First-principles data

NaBiSTe (R3m) by DFT-HSE06 -> theoretical Eg 2.00 eV
hexagonal barium palladium oxide (BaPdO3) (P6_3mc, No. 186) by PBE0 -> theoretical Eg 4.06 eV
rhombohedral LiAsSe2 (R3m, No. 160) by DFT-HSE06 -> theoretical Eg 1.03 eV; vs expt.: LiAsSe2 (Cc): band gap 1.11 eV (powder)
chalcopyrite ZnGeP2 (I-42d, No. 122) by DFT-HSE06 -> theoretical Eg 1.91 eV; vs expt.: band gap 2.05 eV (experimental pseudodirect gap quoted from Landolt-Börnstein)
rhombohedral In2Al3P4Sb (R3m, No. 160), +2% equibiaxial strain in (11-20), other strain components zero by DSH -> theoretical Eg 1.00 eV
hexagonal tungsten hafnium molybdenum sulfide (WHfMo2S8) (P-6m2, No. 187) by DFT (LDA) -> theoretical Eg 0.00 eV
monoclinic In2Sn intermetallic (C2/m, No. 12) by SG4 -> theoretical Eg 0.00 eV
monoclinic Ag2HgSnSTe3 (Cm, No. 8), P = 2 GPa by DFT-r2SCAN -> theoretical Eg 0.37 eV
rocksalt PbSe by DFT-HSE06 -> theoretical Eg 0.71 eV; vs expt.: band gap 0.27 eV (powder, diffuse reflectance)
cubic zirconium platinum germanide (ZrPtGe) (F-43m, No. 216), ε_biax = -3% in the (001) plane by DD-r²SCANH -> theoretical Eg 1.48 eV
CoPtSi4 (P4/mmm) by DFT-HSE06 -> theoretical Eg 0.00 eV
trigonal lanthanum copper sulfide (LaCuS2) (P3m1, No. 156), shear strain of +0.75% between the [0001] and [1-100] directions by DFT-r2SCAN -> theoretical Eg 1.80 eV
Hf2SnSiO8 (Cmm2) by DFT-r2SCAN -> theoretical Eg 3.63 eV
monoclinic gallium aluminum selenide (GaAlSe3) (Cc, No. 9) by DFT-HSE06 -> theoretical Eg 2.34 eV
trigonal W3MoS3Se5 (P3m1, No. 156) by MS2 -> theoretical Eg 0.69 eV
vacancy-ordered double perovskite Cs2GeCl6 by MS2 -> theoretical Eg 2.85 eV
monoclinic titanium selenide (TiSe2) (P2_1/c, No. 14) by DFT-HSE06 -> theoretical Eg 0.47 eV; vs expt.: TiSe2 (1T, normal state (1x1x1), P-3m1): band gap 0.07 eV (300 K, earlier equilibrium experiments)
tetragonal In4GeSb2S (I-42m, No. 121) by SCAN -> theoretical Eg 0.00 eV
NbIrCo2 (P4/mmm), +0.8% biaxial strain in the (110) plane by DFT-HSE06 -> theoretical Eg 0.00 eV
monoclinic calcium niobium oxide (CaNb2O6) (C2/m, No. 12), +1% equibiaxial strain in (001), other strain components zero by BEEF-vdW -> theoretical Eg 3.74 eV
rhombohedral ordered AlTe0.5Se0.5 (R3m, No. 160) by HSEsol -> theoretical Eg 1.62 eV
monoclinic vanadium titanium germanide (VTiGe4) (C2/m, No. 12) by BEEF-vdW -> theoretical Eg 0.00 eV
orthorhombic HfIrCu intermetallic (Cmcm, No. 63), ε_biax = -1.6% in the (010) plane by DFT-r2SCAN -> theoretical Eg 0.00 eV
tetragonal strontium calcium titanium nitride (SrCaTi2N4) (P4mm, No. 99) by DFT-HSE06 -> theoretical Eg 1.97 eV